{"compound": "triclinic AlTaO4", "space_group": "P-1", "system": "P-1 order with 53% unlike pairs", "method": "PBE", "computed band gap [eV]": 3.54}
{"compound": "orthorhombic Hf2ZrTiO8", "space_group": "Pmm2", "method": "r2SCANh", "computed band gap [eV]": 4.67}
{"compound": "C15 NbCr2", "space_group": "Fd-3m", "system": "-2% biaxial strain in the (111) plane", "method": "r2SCAN", "computed band gap [eV]": 0.00}
{"compound": "Li2TiWO6", "space_group": "P4/mmm", "method": "HSE03", "computed band gap [eV]": 1.14}
{"compound": "tetragonal Ba2ZrSnO6", "space_group": "P4/mmm", "method": "LDA", "computed band gap [eV]": 2.21, "experiment": "BaZr0.5Sn0.5O3 (alloy, Pm-3m): band gap = 4.2 eV (UV-vis diffuse reflectance at room temperature)"}
{"compound": "PbSO3", "space_group": "P21/m", "system": "+2% uniaxial strain along [001], other dimensions held", "method": "PBE", "computed band gap [eV]": 3.28}
{"compound": "tetragonal SrIn2Si2", "space_group": "I4/mmm", "system": "on the lattice of SrAg2Si2", "method": "r2SCAN+D4", "computed band gap [eV]": 0.00}
{"compound": "monoclinic AgFeS2O8", "space_group": "C2/m", "method": "PBEsol", "remark": "doubtful: the gap is so narrow that the bands may be crossed or inverted", "computed band gap [eV]": 0.04}
{"compound": "MoAs", "space_group": "P63/mmc", "system": "on the lattice of CrAs", "method": "PBE", "computed band gap [eV]": 0.00}
{"compound": "orthorhombic Hf3WO8", "space_group": "Pmmm", "method": "r2SCAN", "computed band gap [eV]": 0.00}
{"compound": "tetragonal Cd4HgS5", "space_group": "I-4m2", "system": "+4.5% shear strain between [100] and [001]", "method": "PBE+D3(BJ)", "computed band gap [eV]": 0.58}
{"compound": "tetragonal Li2ZrWO6", "space_group": "P4/m", "method": "HSE06", "computed band gap [eV]": 3.45}
{"compound": "trigonal MgZnSe2", "space_group": "P3m1", "method": "LDA", "computed band gap [eV]": 1.59}
{"compound": "monoclinic CoAgCu2", "space_group": "P2", "method": "PW91", "computed band gap [eV]": 0.00}
{"compound": "orthorhombic BaTeF6", "space_group": "Fdd2", "system": "-2% uniaxial strain along [010]", "method": "GLLB-SC", "computed band gap [eV]": 8.20}
{"compound": "Te-I", "method": "mBJ", "computed band gap [eV]": 0.19, "experiment": "band gap = 0.34 eV (crystalline Te)"}
{"compound": "ferroelectric LiNbO3", "space_group": "R3c", "system": "+2.4% uniaxial strain along [0001], other dimensions held", "method": "HSE06@PBE", "computed band gap [eV]": 5.45, "experiment": "unstrained LiNbO3 (R3c): optical gap = 3.8 eV (single crystal, onset of fundamental absorption, approximate)"}
{"compound": "rhombohedral CsGeCl3", "system": "-0.75% uniaxial strain along [1-100]", "method": "HSE06@PBE", "computed band gap [eV]": 2.75}
{"compound": "zinc-blende GaAs", "space_group": "F-43m", "method": "PBEsol", "remark": "doubtful: the gap is so narrow that the bands may be crossed or inverted", "computed band gap [eV]": 0.08, "experiment": "band gap = 1.42 eV (sphalerite, 298 K)"}
{"compound": "GeSe", "system": "sheet, +3% biaxial strain in its plane", "method": "PBE", "computed band gap [eV]": 1.17}
{"compound": "La3YAl4O12", "space_group": "Im-3m", "system": "at 12 GPa", "method": "PBEsol", "computed band gap [eV]": 3.34}
{"compound": "hexagonal CdSb", "space_group": "P63/mmc", "method": "HSEsol", "computed band gap [eV]": 0.00, "experiment": "CdSb (Pbca): band gap = 0.5 eV"}
{"compound": "orthorhombic InB2N3", "space_group": "Amm2", "method": "HSE06@PBE", "computed band gap [eV]": 1.47}
{"compound": "monoclinic AgAu3S2", "space_group": "C2/m", "system": "on the lattice of KAu3S2", "method": "PBE", "computed band gap [eV]": 0.29}
{"compound": "monoclinic GeSi11", "space_group": "C2", "system": "+2.25% shear strain between [100] and [010]", "method": "r2SCAN", "computed band gap [eV]": 0.63}
{"compound": "diamond (C)", "method": "LDA", "computed band gap [eV]": 4.13, "experiment": "band gap = 5.5 eV (diamond, bulk)"}
{"compound": "tetragonal Sr2HfPbO6", "space_group": "P4/m", "method": "PBE+U", "computed band gap [eV]": 1.13}
{"compound": "hexagonal Zr3Bi", "space_group": "P63/mmc", "method": "MS2", "computed band gap [eV]": 0.00, "experiment": "Zr3Bi (phase not stated): band gap = 0 eV (a metal, no gap)"}
{"compound": "orthorhombic Zr3N2O3", "space_group": "Cmc21", "system": "-1% biaxial strain in the (100) plane", "method": "LDA", "computed band gap [eV]": 2.63}
{"compound": "trigonal InBAl2N4", "space_group": "P3m1", "method": "PBE", "computed band gap [eV]": 1.11}
{"compound": "wurtzite GaN", "space_group": "P63mc", "method": "HSE06", "computed band gap [eV]": 2.98, "experiment": "band gap = 3.4 eV (2H)"}
{"compound": "Cd4SeTe3", "space_group": "Cm", "system": "-1.2% biaxial strain in the (100) plane", "method": "mBJ", "computed band gap [eV]": 1.54}